DFT results

compound; space group; system; theory; remark; result; observed
ordered MgS0.2Se0.6Te0.2; R3m; -; LDA; doubtful: it includes the strain energy of another functional's geometry; formation energy -1.13 eV per atom; -
D019 MoIr3; -; ε_biax = +1.5% in the (0001) plane; PET-OMat-S (machine-learned potential); -; "energy relative to the unstrained cell 11.17 meV/atom; mean in-plane stress, positive in tension 8.512 GPa"; -
TaNb2Au6Pb3; Cmmm; -; SOGGA; -; volume 19.5 Å³ per atom; -
silver lanthanum molybdate (LaAgMo2O8); I-4; at a pressure of 10 GPa; r2SCAN; -; "lowest optical phonon at the zone centre (negative if imaginary) 78.89 cm⁻¹; mean electronic relative permittivity 5.028; long-wavelength refractive index (mean over directions) 2.242; birefringence (extraordinary less ordinary index) -0.052"; -
GaAl2BN4; I-4; -; PET-OMat-S (machine-learned potential); -; volume 9.6 Å³ per atom; -
ZrMoS2Te2; P3m1; -; r2SCAN+rVV10; -; formation energy -0.89 eV per atom; -
TaPt2SSe5; P3m1; -; TM; -; density of states within about 0.2 eV of the Fermi level 0.257 states/eV per atom; -
FrCsAt2; P4/mmm; ε_biax = -1.6% in the (001) plane; r2SCAN; -; volume 52.7 Å³ per atom; -
ordered Mg0.5Cd0.5Te0.5S0.5; Pm; -; B1WC; -; computed smallest direct gap 2.003 eV; -
4H-ZnS; P63mc; +0.5% uniaxial strain along [0001]; BEEF-vdW; -; volume 20.6 Å³ per atom; unstrained ZnS (4-layer polytype, P63mc): volume = 19.81 Å³/atom (diffraction)
ordered In0.25Al0.75P0.5Sb0.5; R3m; -; r2SCAN; -; hole mass (harmonic mean over directions) 0.250 m_e; -
Al4N3P; P3m1; at a pressure of 6 GPa; r2SCAN; -; lowest optical phonon at the zone centre (negative if imaginary) 107.1 cm⁻¹; -
KErPo2; P6_3/mmc; -; r2SCAN; -; volume 38.3 Å³ per atom; -
rock-salt silver chloride; Fm-3m; -; PBEsol; -; electron effective mass 0.25 electron masses; electron mass = 0.431 m_e (polaron mass, cyclotron resonance)
dipotassium diselenide (KSe); P6_3/mmc; at the lattice parameters of KTe; HSE06; -; computed band gap 1.85 eV; -
ordered CuGa0.5Al0.5Se2; I-4; at the lattice parameters of Cu2GaAlS4; r2SCAN; without LO-TO splitting; highest zone-center phonon 431 cm⁻¹; -
KAuSe2; P4/mbm; ε_biax = -1% in the (100) plane; HSE06; without LO-TO splitting; highest zone-center phonon 236 cm⁻¹; unstrained KAuSe2 (P4/mbm): highest zone-centre phonon = 231 cm⁻¹ (far-infrared absorption)
Na2SnTeO6; R3; +2% uniaxial strain along [0001], other dimensions held; DD-RSH-CAM; -; computed band gap 6.57 eV; -
MnAl; P4/mmm; at 15 GPa; PBEsol+SOC; -; computed band gap 0.00 eV; -
ordered AlSeBr0.25Cl0.25I0.5; P1; -; r2SCAN+D3(BJ)-ATM; doubtful; electron effective mass 0.43 electron masses; -
zirconium monogermanide (ZrGe); Cmcm; ε_biax = -1.5% in the (001) plane; HSE06; -; computed band gap 0.00 eV; unstrained ZrGe (Pnma): band gap = 0 eV (metallic, no gap)
indium sulfide bromide (InSBr); P3m1; -; r2SCAN+rVV10; -; volume 26.1 Å³ per atom; -
HfCuNi3Zn; R3m; -; HSE03+SOC; -; computed band gap 0.00 eV; -
Sn5GeSi3C; Cm; ε_biax = -1.5% in the (001) plane; r2SCAN; -; volume 24.5 Å³ per atom; -
strontium nitride bromide (Sr2NBr); R3m; -; GLLB-SC; -; computed smallest direct gap 4.262 eV; -
YGaAl2N4; Pmm2; uniaxial strain ∥ [010]: +1.2%; PBEsol; -; "lowest optical phonon at the zone centre (negative if imaginary) 130.2 cm⁻¹; mean electronic relative permittivity 5.992; long-wavelength refractive index (mean over directions) 2.448"; -
SnCdSe2; Pmmn; on the lattice of SnZnSe2; LDA; -; density of states within about 0.2 eV of the Fermi level 0.039 states/eV per atom; -
KVBrCl5; Imm2; -; SCAN; doubtful: it includes the strain energy of another functional's geometry; energy of mixing from KVCl6 and KVBr6 in the F-43m structure 0.554 meV/atom; -
Sn2PbSiO8; Cmmm; at the lattice parameters of Sn2GeSiO8; r2SCAN; -; computed smallest direct gap 2.075 eV; -
NbVW2; Fm-3m; -; vdW-DF-C09; -; "density of states within about 0.2 eV of the Fermi level 0.717 states/eV per atom; mean Fermi velocity 6.372 10⁵ m/s"; -
α-germanium telluride; -; uniaxial strain ∥ [1-100]: +1%; HLE17; -; computed smallest direct gap 1.148 eV; -
PtIr2Cu3; P-6m2; -; RPA@r2SCAN; -; formation energy 0.03 eV per atom; -